Calculated properties

Calculations on BiSbTe₂ [#156] with PBE+D3(BJ) yield a volume of 32.4 Å³ per atom.

Calculations on orthorhombic nickel monosilicide [#62] ((001) in-plane biaxial strain of +2%) with GFN1-xTB (tight binding) (remark: doubtful: it relaxed to a cell whose proportions differ from the given one's by over 8%) yield a volume of 14.2 Å³ per atom. In the lab, unstrained NiSi (Pnma) shows a volume of 12.15 Å³/atom (diffraction).

Calculations on vacancy-ordered double perovskite rubidium hexachlorotellurate(IV) with RPBE yield a volume of 37.3 Å³ per atom. As measured, Rb2TeCl6 (Fm-3m) has a volume of 29.66 Å³/atom (diffraction).

Calculations on Li₆SiCrO₈ [#6] with PET-OMAD-S (machine-learned potential) yield a volume of 10.2 Å³ per atom.

With PET-OMat-S (machine-learned potential), we obtain for CsCl-type AuMg a volume of 18.0 Å³ per atom. Experiment gives it a volume of 17.48 Å³/atom (diffraction).

With PET-MAD-S 1.6 (machine-learned potential), we obtain for LiPbLaHf3O9 [P3m1] a volume of 14.0 Å³ per atom.

Calculations on CdSbAlS4 [I-4] (at 6 GPa) with PET-OMat-S (machine-learned potential) yield a volume of 22.4 Å³ per atom.

Calculations on Mg₂SO [#123] ((001) in-plane biaxial strain of +1%) with PBEsol yield a volume of 14.0 Å³ per atom.